DFT results

Formula  Space group  System  Method  E_f [eV/atom]  experimental value
AgCuAl2Te4  I-4, no. 82  -  r²SCAN  -0.42  -
GdV2O4  Pnma, no. 62  -  HSE06  -2.95  -
AgVF6  C2/m  -  r²SCAN  -2.55  -
MnWO4  P2/c  -  r²SCAN+rVV10  -2.34  formation enthalpy = -1305 kJ/mol (monoclinic, 298 K)
CaRh2Sn4  Pnma, no. 62  -  r²SCAN  -0.58  -
zinc-blende InP  F-43m  no spin  r²SCAN  -0.38  InP (F-43m): formation enthalpy = -75 kJ/mol (298 K, thermochemical tables)
Ca3CoFe12Ti16O48  P1, no. 1  -  r²SCAN+U  -2.70  -
PbHg7Cd24Se32  P-43m, no. 215  -  r²SCAN+rVV10  -0.60  -
Bi3InTe6  R3m  -  rev-vdW-DF2  -0.23  -
Li2ScIn2  I4/mmm, no. 139  -  r²SCAN  -0.41  -
Tl2MgSnSe4  I-42m, no. 121  -  r²SCAN+rVV10  -0.73  -
Ho4Ni4Ga16H  P1, no. 1  spin-unpolarized  r²SCAN  -0.52  -
Mg3WO6  R-3, no. 148  -  r²SCAN  -2.75  -
NaTc3As2  C2/m, no. 12  -  r²SCAN  -0.31  -
TiGeO4  P-42_1m, no. 113  -  r²SCAN+rVV10  -2.60  -
CsSb2O4(PO4)  C2/m, no. 12  -  r²SCAN+rVV10  -1.98  -
K3TaSe4  I-43m, no. 217  -  r²SCAN+rVV10  -1.30  -
SrHgSiSe4  Ama2  -  r²SCAN+rVV10  -1.00  -
MgZr2O5  Cmcm, no. 63  -  r²SCAN  -3.50  -
Y8MnSc23O48  P1, no. 1  -  r²SCAN  -3.77  -
NaCu(SO4)F  C2/c  -  r²SCAN+U  -1.77  -
Ge3SiTe4  Pmn2_1, no. 31  -  r²SCAN+rVV10  0.04  -
Zr5RuSb3  P6_3/mcm, no. 193  -  r²SCAN  -0.72  -
La2ZrO5  Pnma, no. 62  -  r²SCAN  -3.74  -
AgZnInTe3  C222_1, no. 20  -  HSE06+D3  -0.37  -
Ni15FeSi8O32  C2/m  -  HSE06  -2.10  -
Pt2CuAl  P4/mmm  -  r²SCAN  -0.75  -
BaYAuSe3  Cmcm  -  HSE06  -1.71  -
CdIn2GeSb4  I-42m, no. 121  -  HSE06+D3  -0.02  -
Cs10BiAsS8Cl4  Imm2, no. 44  -  HSEsol  -1.29  -
ScTiP  Pnma, no. 62  -  r²SCAN  -1.22  -
MnNiAl2  P4/mmm, no. 123  -  r²SCAN  -0.49  -